First-principles data

| Compound | Space group | System | Method | Remark | Result | observed |
|---|---|---|---|---|---|---|
| NaAuGeSe2 | P2/c | - | AM05 | - | electron band mass 0.37 mₑ | - |
| PtTe2 | I4/mmm | - | rev-vdW-DF2 | - | formation energy per atom 0.27 eV/atom | PtTe2 (P-3m1): formation enthalpy = -81 kJ/mol, or -0.28 eV/atom (powder, 298.15 K, calorimetry) |
| Na2TiCrS4 | P2/m | on the lattice of Na2TiCrSe4 | PBEsol+DMFT | - | largest local d moment surviving at long times in the paramagnet 3.434 Bohr magnetons; maximum instantaneous local moment of a d shell 3.614 Bohr magnetons | - |
| Bi2H2ClI3 | P3m1 | - | HSE06+D3 | without LO-TO splitting | top zone-centre optical mode 785 cm^-1 | - |
| rubidium lithium tin chloride RbLiSnCl6 | P312 | -1.6% biaxial strain in the (0001) plane | DD-r2SCANH | - | calculated band gap 6.70 eV | - |
| LiZrNO | Pmmn | - | DFT (LDA) | doubtful | mh* (harmonic average over directions) 0.466 mₑ | - |
| AgAlGeS4 | I-4 | - | AM05 | - | formation energy per atom -0.51 eV/atom | - |
| vanadium tin iodide VSn2I6 | C2/m | - | DFT-HSE06 | - | total magnetic moment per atom 0.33 μB/atom | - |
| Ti-Ru-Cu compound TiRuCu2 | P4/mmm | - | DFT-PBEsol | - | resistivity ρ at 300 K 13.9 μΩ cm | - |
| Te4Sb3AsI4 | Cm | - | HSE06+D3(BJ) | - | calculated Eg (direct) 1.234 eV | - |
| cesium lithium cadmium fluoride Cs2LiCdF6 | I4/mmm | - | DFT-r2SCAN | doubtful: the average over energy may be far from the value at the Fermi level itself, and can even change the other way | near-Fermi-level density of states (DOS, window half-width ≈ 0.2 eV) 0.803 states/eV per atom | - |
| RbMgAuTe2 | Cmme | - | HISS+SOC | - | calculated Eg (direct) 3.171 eV | - |